Calculations on AuICl (space group C2/c) with DFT-r2SCAN yield a net moment of 0.00 μB per atom. Calculations on RhO2H (rhodium(III) oxide hydroxide) (space group C2/m) with DFT-r2SCAN yield a net moment of 0.00 μB per atom. Calculations on LuMnNi4 (space group F-43m) with DFT-r2SCAN yield a net moment of 0.94 μB per atom. Calculations on CNCl (space group Pmmn) with PBE+D3 yield a net moment of 0.00 μB per atom. Calculations on MnFeGaSe4 (space group I-4) with r2SCAN+rVV10 yield a net moment of 0.00 μB per atom. Calculations on spinel zinc aluminum sulfide with r2SCAN+rVV10 yield a net moment of 0.00 μB per atom. With DFT-r2SCAN, we obtain for Cr2Mo2Si2N7 (space group P-3m1) a net moment of 0.00 μB per atom. With DFT-r2SCAN, we obtain for UPSe (space group P4/nmm) (remark: the magnetic order is undecided) a net moment of 0.83 μB per atom. Experimentally, UPSe (I4/mmm) has a saturation moment per atom of 0.3433 μB (5 K, spontaneous moment from easy-axis magnetisation). Calculations on Cs2AuBr (space group Fm-3m) with DFT-PBE yield a net moment of 0.00 μB per atom. With DFT-PBEsol, we obtain for CrMn2GaB4 (space group Pmmm) a net moment of 0.00 μB per atom. With r2SCAN+rVV10, we obtain for KSnP (space group R3m) a net moment of 0.00 μB per atom. With DFT-r2SCAN, we obtain for Ta3Co2Ge3C (space group P63/mcm) a net moment of 0.00 μB per atom. Calculations on NiGe(BO3)2 (space group R-3) with r2SCAN+U (remark: the magnetic order is undecided) yield a net moment of 0.20 μB per atom. With r2SCAN+rVV10, we obtain for BaSrS4 (space group C2) a net moment of 0.00 μB per atom. Calculations on Ca4PbO5 (space group P21/m) with r2SCAN+rVV10 yield a net moment of 0.00 μB per atom. Calculations on MnNbCl6 (space group R3) with r2SCAN+U+rVV10 (remark: the magnetic order is undecided) yield a net moment of 0.50 μB per atom. With DFT-r2SCAN, we obtain for KMn2O4 (space group P21/m) a net moment of 0.00 μB per atom. Calculations on CsSnBr3 (caesium tin bromide) (space group I4/mcm) with r2SCAN+rVV10 yield a net moment of 0.00 μB per atom. Calculations on VNBr2 (space group Pmmn) with r2SCAN+rVV10 yield a net moment of 0.00 μB per atom. With DFT-r2SCAN, we obtain for CsCuHgTe2 (space group I-4m2) a net moment of 0.00 μB per atom. With DFT-r2SCAN, we obtain for Co5H (space group P-3m1) a net moment of 1.46 μB per atom. With DFT-PBEsol, we obtain for Rh2Pd (space group P-3m1) a net moment of 0.00 μB per atom. With r2SCAN+U, we obtain for Co6Fe3Ge3O16 (space group R3m) (remark: the magnetic order is undecided) a net moment of 0.79 μB per atom. With r2SCAN+rVV10, we obtain for RbCr2SbSe2 (space group P-6m2) a net moment of 0.00 μB per atom. With DFT-PBE, we obtain for HfTaIr (space group P4/nmm) a net moment of 0.00 μB per atom. With r2SCAN+D4, we obtain for C5H5NCl2 (space group Cm) a net moment of 0.00 μB per atom. Calculations on GdB2C (space group Cmmm) with DFT-r2SCAN yield a net moment of 0.00 μB per atom. Calculations on Zr3Nb7C3 (space group P4/mmm) with DFT-r2SCAN yield a net moment of 0.00 μB per atom. Calculations on BiBr3 (space group Imma) with DFT-PBE yield a net moment of 0.00 μB per atom. Calculations on CsB3O5 (caesium triborate) (space group Cc) with DFT-r2SCAN yield a net moment of 0.00 μB per atom. With DFT-r2SCAN, we obtain for VRuAs (space group Pnma) a net moment of 0.00 μB per atom. Calculations on NiMnFeCl6 (space group Pnn2) with DFT-r2SCAN yield a net moment of 0.00 μB per atom.